DFT results

BLYP run on ScPdNi₂ (P4/mmm), point defect V_{Pd}⁰, periodic cell with 32 atoms finished: D(E) averaged from about 0.4 eV below to about 0.4 eV above EF = 0.958 states/eV per atom, degree of spin polarisation around EF = -12.32 %, largest single-site spin moment (m_max) = 0.137 μ_B
HSE06+D3(BJ) run on Nb4TeSe3S4 (Pm) finished: D(E) averaged from about 0.4 eV below to about 0.4 eV above EF = 0.549 states/eV per atom
r²SCAN run on melilite-type Sr₂CuSi₂O₇, point defect K_{Sr}, substituted fraction x = 1/8 finished: lattice parameter a = 8.079 Å, unit cell dimension c = 5.115 Å, average distance from the dopant site to its 8 nearest neighbors = 2.853 Å, relative change in volume per atom = 0.176 %
MACE-MPA-0 (machine-learned potential) run on BaTiAs₂O₈ (P-3), point defect N_{O} (4-fold site), substituted fraction x = 1/24 finished: ΔE_sub = 4.35 eV
HSE06 run on chalcopyrite AgAlS₂ (I-42d), point defect Hf_{Ag}, substituted fraction x = 1/8 (remark: doubtful: the moment doesn't fit the electron count, so bands are partly filled on this k-mesh) finished: calculated width of the largest electronic gap close to EF = 2.294 eV, calculated HOMO-LUMO gap = 0.000 eV, total magnetization of the cell = 2.75 μ_B, largest single-site spin moment (m_max) = 0.991 μ_B [measured: undoped AgAlS2 (I-42d): band gap = 3.13 eV (single crystal, room-temperature gap)]
GGA-PBEsol run on SrGeF6 (R-3), neutral F vacancy, 32-atom cell finished: total magnetization of the cell = 1 μ_B, largest single-site spin moment (m_max) = 0.185 μ_B
HSE06 run on Ta₅AlSi₂ (I4/mcm), point defect V_{Ta}⁰ (11-fold site), periodic cell with 32 atoms finished: D(E) averaged from about 0.4 eV below to about 0.4 eV above EF = 0.293 states/eV per atom
GGA-PBEsol run on Co₆Pt₂Ni (C2/m) finished: lattice parameter a = 10.74 Å, cell parameter along the b axis = 3.579 Å, unit cell dimension c = 5.695 Å, crystal density = 12.83 g/cm^3, mean NN distance = 2.445 Å, β (conventional cell) = 108.3 °
PBEsol+DMFT run on RhGa₄(0 0 1) (P-42₁c), 9.7 Å thick film finished: largest paramagnetic-state d-shell local moment at long times = 0.018 μ_B, highest instantaneous on-site magnetic moment of the d electrons = 1.175 μ_B, m*/m_band = 1.021
r²SCAN run on ordered Sr₀.₇₅Ca₀.₂₅ZrO₃ (Pm) finished: calculated band-gap energy = 4.32 eV
r²SCAN run on ordered In₀.₆Al₀.₄P (C2/m) finished: incompressibility = 92 GPa
r²SCAN run on BaNb₇O₉ (P4/mmm), point defect Ag_{Nb} (site 3 of 3), 14.3% Ag substitution finished: D(E) averaged from about 0.4 eV below to about 0.4 eV above EF = 0.263 states/eV per atom
HSE06 run on TlCdSbCl₆(11-20) (P312), 3.4 Å thick film finished: calculated band-gap energy = 3.23 eV
GGA-PBEsol run on CaLa₂HfO₆ (P2₁/c), point defect Ag_{Ca}, substituted fraction x = 1/4 (remark: doubtful: the moment doesn't fit the electron count, so bands are partly filled on this k-mesh) finished: total magnetization of the cell = 0.778 μ_B, largest single-site spin moment (m_max) = 0.330 μ_B
HSE06 run on ordered In₀.₈Al₀.₂P₀.₂Sb₀.₈ (Imm2) finished: calculated band-gap energy = 0.38 eV
HSEsol run on Mg₄Cu₂Zn(0001) (R-3m), 7.0 Å thick film finished: calculated band-gap energy = 0.00 eV
r2SCAN+rVV10 run on V2CoAl (I4/mmm), neutral V vacancy (next to 4 Al, 2 Co and 8 V), 32-atom cell (remark: doubtful) finished: D(E) averaged from about 0.4 eV below to about 0.4 eV above EF = 0.738 states/eV per atom, degree of spin polarisation around EF = 7.05 %, total magnetization of the cell = 7.434 μ_B, largest single-site spin moment (m_max) = 0.985 μ_B
GGA-PBEsol run on monoclinic CaGe₂O₅, point defect K_{Ca}, substituted fraction x = 1/4 finished: ΔE_sub = 5.31 eV
r2SCAN+D3(BJ) run on CsIrS₂ (P6₃/mmc), point defect V_{S}⁰, 32-atom simulation cell, with respect to the elemental phases finished: formation enthalpy = 3.48 eV
HSE06 run on Li₃TaO₄(0 1 0) (C2/m), 6.1 Å thick film finished: calculated band-gap energy = 6.09 eV [measured: bulk Li3TaO4 (alloy, Fm-3m): band gap = 4.65 eV]
r2SCAN+SOC run on YAg₅Al₇ (C2) finished: D(E) averaged from about 0.4 eV below to about 0.4 eV above EF = 0.240 states/eV per atom
PET-OMAD-S (machine-learned potential) run on HfTi₄MoN₆(1 0 0) (C2/m), 9.1 Å thick film finished: E_surf = 2.63 J m-2
r2SCAN+D3(BJ) run on Pt4S2Se5Te (P3m1), neutral Pt vacancy (site 3 of 4), 36-atom cell finished: D(E) averaged from about 0.4 eV below to about 0.4 eV above EF = 0.315 states/eV per atom
r²SCAN run on Mg₂Pd₃Sb, film with its surfaces parallel to the (11-20) planes, film thickness ~9 Å, plane indexed on the ordered lattice finished: work function = 4.13 eV